First-principles data

Ta₂MoRe (Fm3̄m), (110) face by the study of adsorption in HSE06 (starting from r²SCAN's structures) → DFT-HSE06 adsorption energy of atomic hydrogen -1.164 eV
ZrTiCu (I4mm), (001) face by DFT-r2SCAN → γ_surf 1.77 J m⁻²
Lu7Nb8CrC16 (P-1) by DFT-PBEsol → G-modulus 168 GPa, E-modulus 405 GPa
Al2TiO5 (Cmc21) by r²SCAN+U → incompressibility 210 GPa
Ba₂H₃I (P3̄m1) by DFT-r2SCAN → total magnetic moment per atom 0.00 μ_B/atom
Mg₅Ta₃N₈ (R3̄m), (011̄2) face by DFT-r2SCAN → r2SCAN-calculated energy of nondissociative adsorption of H₂ -0.07 eV
Ca₃In₂Br₈ (R3̄m) by r²SCAN+rVV10 → G-modulus 5 GPa, E-modulus 14 GPa
SrCu6Si2 (P4/mmm), (001) surface by DFT-r2SCAN → γ_surf 1.14 J m⁻²
β-NaFeO2-type CdGeN₂ by DFT-HSE06 → cell volume per atom 13.1 Å^3/atom
KGe₃As₃ (Pnma), elements: metals by r²SCAN+rVV10 → minimum site-exchange energy of two unlike atoms 0.30 eV
ordered CdSiAs₁.₅P₀.₅ (C2) by the study of doping limits (r²SCAN, against HSE06's band edges) → n-type doping limit (E_CBM − EF) 0.16 eV, p-type pinning energy relative to the VBM -0.26 eV, larger of the n-type and p-type doping limits 0.16 eV
GdBrF₂ (P2₁/m) by an estimate of Ce³⁺'s light (r²SCAN+U ΔSCF and a learned potential's force constants) → estimated Stokes shift for trivalent cerium 0.18 eV, estimated spectral width of each of the two luminescence bands of trivalent cerium at 300 K 166 meV
LuSc₁₅In₃₂O₇₂ (P3) by DFT-HSE06 → calculated band-gap energy 3.98 eV
ZrSiO₄ (I4₁/amd), (110) face by r²SCAN+rVV10 → γ_surf 1.63 J m⁻²
YMoN₃ (C2/c), Mg dopant on an Y site by r²SCAN, against HSE06's band edges → donor depth below Ec 1.92 eV, ionization energy of the deepest defect level, measured from the nearer band edge 1.06 eV, magnesium acceptor binding energy relative to the top of the valence band 1.06 eV
Cu, (111) face by DFT-r2SCAN → meta-GGA (r2SCAN) adsorption energy for *F -0.278 eV